Simulation summary

With MS-PBEl, we obtain for tellurium-site bismuth (BiTe) in stannite Cu2ZnSiTe4 (site fraction 1/16) (remark: doubtful: it includes the strain energy of another functional's geometry) an energy of substitution of 1.18 eV.

Calculations on the (110) surface of FePd2Zn (P4/mmm) (5.9 Å film) with HSE12s yield a work function Φ of 4.38 eV.

When undoped La2O3 (P-3m1) is measured, the band gap is 5.5 eV (optical edge). With hybrid DFT (HSE06), we obtain for oxygen-site selenium (SeO) (4-fold site) in hexagonal lanthanum sesquioxide (No. 164) (site fraction 1/27) a calculated max. energy gap near EF of 4.487 eV and a calculated ε(lowest unoccupied) − ε(highest occupied) of 4.487 eV.

With mBEEF, we obtain for HfW3N2 (No. 99) a DOS within ~0.4 eV of EF of 0.306 states/eV per atom.

Calculations on copper-site iron (FeCu) in delafossite copper aluminum dioxide (No. 166) (14.3% Fe doping) with DFT (PBEsol) yield a total spin magnetic moment of the cell of 3 μ_B and a maximum spin magnetic moment on a single atom of 2.657 μ_B.

Calculations on TaNbN (No. 164) with hybrid DFT (HSE06) (remark: doubtful: it includes the strain energy of another functional's geometry) yield an E_form of -0.92 eV/atom.

With DFT (LDA), we obtain for germanium-site boron (BGe) (site 5 of 6) in germanium disulphide (No. 7) (site fraction 1/12) a total spin magnetic moment of the cell of 1 μ_B and a maximum spin magnetic moment on a single atom of 0.157 μ_B.

Calculations on Ba4GaGe7 (P-6m2) with DFT (PBEsol) (remark: doubtful: the cell and its end members may not have kept one structure) yield an energy of mixing ΔE_mix (reference states: BaGa2 and BaGe2, both in space group P6/mmm) of -12.19 meV per atom.

With DFT (LDA), we obtain for As substituting for S in Hg4SSe3 (P3m1) (1 in 4) a calculated ε(lowest unoccupied) − ε(highest occupied) of 0.000 eV.

Calculations on nitrogen-site arsenic (AsN) in magnesium carbodiimide (No. 166) (site fraction 1/32) with DFT (LDA) (remark: doubtful: it includes the strain energy of another functional's geometry) yield an energy of substitution of 5.00 eV.

With PBEsol+SOC, we obtain for an ultrathin sheet of MnPdTe2 (No. 160) (1L) a calculated E_gap of 0.00 eV.

Calculations on the (10-10) surface of NiCu5 (P-3m1) (6.5 Å film) with DFT (PBEsol) yield a DOS within ~0.2 eV of EF of 0.579 states/eV per atom, a DOS spin polarization near EF of -21.99 % and a maximum spin magnetic moment on a single atom of 0.312 μ_B.